formula & space group & theory & result & lab value \\
\hline
orthorhombic intermetallic GdNi & Cmcm & PBE & formation energy per atom -0.4 eV/atom & formation enthalpy -0.31 eV/atom (298 K, high temperature calorimetry) \\
Tl2SnAs2S6 & P-3 & HSE06 & computed bandgap 1.6 eV & band gap 1.68 eV (powder, diffuse reflectance) \\
rhombohedral barium cobalt vanadate (BaCo2V2O8) & R-3 & r²SCAN+U & calculated density 4.82 g cm⁻³ & - \\
Mn2ReO6 & P-31m & r2SCAN & volume per atom 10 Å³/atom & - \\
monoclinic LaAlN2 (lanthanum aluminum nitride) & P2_1/c & r2SCAN & calculated density 5.46 g cm⁻³; energy above the lowest-energy combination of other phases 59 meV atom⁻¹; atomization energy per atom 5.81 eV/atom & - \\
RbTaOF4 & C2 & r²SCAN+rVV10 & bulk elastic modulus 34 GPa & - \\
tetragonal intermetallic MnFe3 & P4/mmm & r2SCAN & magnetic moment per atom 0.0 μ_B/atom & - \\
NiTiS2 & P3m1 & PBEsol, from the elastic constants & v_L (polycrystal) 6.82 km/s; polycrystalline transverse sound velocity 3.60 km/s; elastic Debye temperature 483 K & - \\